{"compound": "Na₂AgSn", "space_group": "P6₃/mmc, hexagonal", "method": "MACE-MPA-0 (machine-learned potential)", "V/N [A^3/atom]": 26.3}
{"compound": "NaCl-type baria", "system": "at 4 GPa", "method": "revTPSS", "remark": "without LO-TO splitting", "top zone-centre optical mode [1/cm]": 134, "experiment": "BaO (Fm-3m) at ambient pressure: highest zone-centre phonon 146 cm⁻¹ (infrared TO mode)"}
{"compound": "Li₂AgSn", "space_group": "Fm-3m, cubic", "method": "DFT-LDA", "V/N [A^3/atom]": 15.6, "experiment": "volume 17.68 Å³/atom (diffraction)"}
{"compound": "PrCoMnSi2", "space_group": "I-4m2", "method": "SevenNet-0 (machine-learned potential)", "ΔE_f [eV per atom]": -0.66}
{"compound": "HfZr₂O₆", "space_group": "C2, monoclinic", "system": "fixed HfTi₂O₆ cell", "method": "DFT (PBEsol)", "min. optical phonon freq. at Γ (imag. as negative) [1/cm]": 80.69, "mean electronic dielectric constant ε_∞": 3.081, "directionally averaged long-wavelength refractive index": 1.755}
{"compound": "SnSiO4", "space_group": "I41md", "system": "-1.2% biaxial strain in the (001) plane", "method": "r2SCAN+rVV10", "conduction-band effective mass [m₀]": 0.30}
{"compound": "Cd₄SnS₆", "space_group": "Cc, monoclinic", "method": "DFT (PBEsol)", "directional harmonic mean hole mass ⟨1/m_h*⟩⁻¹ [m₀]": 0.489}
{"compound": "ordered Ta₀.₅Nb₀.₅C", "space_group": "R-3m, rhombohedral", "method": "WC", "electronic density of states near the Fermi level (within about 0.2 eV) [states/eV per atom]": 0.337, "average Fermi velocity [10⁵ m/s]": 7.512}
{"compound": "In2PAs", "space_group": "R3m", "method": "DFT (PBE)", "density ρ [g/cm^3]": 4.974, "mean nearest-neighbor separation [angstrom]": 2.607, "a [angstrom]": 4.293, "unit-cell parameter c [angstrom]": 21.05, "⟨d⟩ from the In site to its 4 NNs [angstrom]": 2.630}
{"compound": "In2AlN3", "space_group": "C2/m", "method": "r2SCAN meta-GGA", "V/N [A^3/atom]": 11.4}
{"compound": "Pb₃Hf₂O₇", "space_group": "I4/mmm, tetragonal", "method": "DFT (PBEsol)", "conduction-band effective mass [m₀]": 0.39}
{"compound": "VReTe₄", "system": "two-dimensional structure", "method": "r2SCAN meta-GGA", "electron affinity (EA) [eV]": 4.23}
{"compound": "HfSTe", "system": "two-dimensional structure, -1% in-plane biaxial strain", "method": "DFT-LDA", "vacuum work function [eV]": 5.02}
{"compound": "Ti₄WC₂N₃", "space_group": "R3m, rhombohedral", "method": "PET-MAD-S 1.6 (machine-learned potential)", "G_VRH [GPa]": 144.5, "Young's modulus (Voigt–Reuss–Hill average) [GPa]": 365.7, "second-order elastic constant C11 [GPa]": 437.9, "second-order elastic constant C12 [GPa]": 148.9, "second-order elastic constant C13 [GPa]": 183.9, "second-order elastic constant C33 [GPa]": 428.3}
{"compound": "CsKSe", "space_group": "F-43m", "method": "PET-OMAD-S+D3(BJ) (machine-learned potential)", "G_VRH [GPa]": 3.01, "Young's modulus (Voigt–Reuss–Hill average) [GPa]": 8.55, "second-order elastic constant C11 [GPa]": 25.02, "second-order elastic constant C12 [GPa]": 14.01, "second-order elastic constant C44 [GPa]": 1.96}
{"compound": "ordered Sc₀.₅Ga₀.₅N", "space_group": "P3m1, trigonal", "method": "PET-MAD-S 1.6 (machine-learned potential)", "min. optical phonon freq. at Γ (imag. as negative) [1/cm]": 150.2}
{"compound": "zinc-blende GaSb", "space_group": "F-43m", "method": "PBEsol+D3", "remark": "doubtful: the gap is so narrow that the bands may be crossed or inverted", "calculated minimum direct band gap [eV]": 0.090, "experiment": "band gap 0.7 eV (zincblende, 300 K)"}
{"compound": "ordered TiGe₀.₂₅Si₁.₇₅", "space_group": "C2, monoclinic", "system": "+3% axial strain in the [001] direction", "method": "DFT (PBEsol)", "V/N [A^3/atom]": 14.3}
{"compound": "HfZrN₂Br₂", "system": "two-dimensional structure, uniaxial strain ε_yy = +1.5%, y in-plane and ⊥ shortest lattice vector", "method": "DFT-LDA", "calculated minimum direct band gap [eV]": 2.108}
{"compound": "Sr₃CdF₈", "space_group": "Pm-3m, cubic", "method": "revPBE+D3(BJ)", "calculated minimum direct band gap [eV]": 5.004}
{"compound": "IrPt₂NiSi₄", "space_group": "Pm, monoclinic", "system": "-0.5% (010) biaxial strain", "method": "DFT (PBE)", "electronic density of states near the Fermi level (within about 0.2 eV) [states/eV per atom]": 0.247}
{"compound": "ordered Sc₀.₈In₀.₂N", "space_group": "I4/m, tetragonal", "method": "r2SCAN meta-GGA", "V/N [A^3/atom]": 11.7}
{"compound": "MnGaSe₂I", "space_group": "P2/m, monoclinic", "method": "r2SCAN meta-GGA", "V/N [A^3/atom]": 27.3}
{"compound": "hcp Ir", "space_group": "P63/mmc", "system": "+2% biaxial strain in the (0001) plane", "method": "DFT (PBEsol)", "remark": "doubtful", "average Fermi velocity [10⁵ m/s]": 4.802, "strain-induced change in total energy [meV atom⁻¹]": 22.77}